Calculated properties

Task: estimate the r2SCAN meta-GGA result for Pb3TeSeI2 [Cm, monoclinic].
Answer: cell volume per atom 39 Å³ per atom

Task: estimate the PET-OMat-S (machine-learned potential) result for AlGa3N2P2 [Pm, monoclinic].
Answer: ΘD (elastic) 511.8 K

Task: estimate the r2SCAN meta-GGA result for Sc4P2SbAsO16 [Immm, orthorhombic] (uniaxial strain ∥ [010]: -1.2%).
Answer: median energy of optical transitions 9.350 eV, strain energy 1.962 meV/atom and σ (uniaxial, tension positive) -4.577 GPa

Q: What does GGA-PBEsol give for TaCr8 [I4/mmm]?
A: The electronic DOS in a window of about ±0.2 eV centered on the Fermi energy is 0.620 states/eV per atom.

Task: estimate the HSE06 hybrid DFT result for PdNiSi [P4/nmm, tetragonal] (remark: doubtful: it includes the strain energy of another functional's geometry).
Answer: formation energy -0.8 eV/atom

Task: estimate the GGA-PBEsol result for CdCu2SiTe4 [Fmm2, orthorhombic].
Answer: median energy of optical transitions 3.065 eV

Q: What does HSEsol give for Ni7Mn [Fm-3m, cubic] (under 16 GPa)?
A: The theoretical band gap is 0.0 eV.

Q: What does DFT-LDA give for Sn3VSe8 [P-3m1, trigonal] ((0001) biaxial strain, ε = -1.5%)?
A: The electronic DOS in a window of about ±0.4 eV centered on the Fermi energy is 0.340 states/eV per atom, the DOS spin polarization near EF is 57.37 % and the maximum local spin moment is 1.395 μ_B.

Task: estimate the DD-PBE0 result for CaBeO2 [I-42d, tetragonal] ((001) biaxial strain, ε = +1.5%).
Answer: theoretical band gap 7.5 eV

Q: What does BLYP give for Zn2BaRb2S4 [P-1, triclinic] (25% unlike-species pairs, P-1 ordering) (remark: doubtful: it includes the strain energy of another functional's geometry)?
A: The formation energy is -1.3 eV/atom.

Task: estimate the GGA-PBEsol result for Cu3Zn4 [I4/mmm, tetragonal] (remark: without LO-TO splitting).
Answer: highest-frequency Γ mode without LO–TO splitting 216 cm^-1

Q: What does r2SCAN+D3(BJ) give for C5H10N2O6 [P21, monoclinic] (under 8 GPa)?
A: The cell volume per atom is 7 Å³ per atom.
In the lab, C5H10N2O6 (P21) at ambient pressure shows a volume of 9.01 Å³/atom (80 K, diffraction).